Au₂PbP₂ in Cmcm (-1.5% biaxial strain in the (001) plane) was studied in PET-OMAD-S (machine-learned potential), where its volume equals 20.2 Å³ per atom. As measured, unstrained Au2PbP2 (Cmcm) has a volume of 20.64 Å³/atom (diffraction).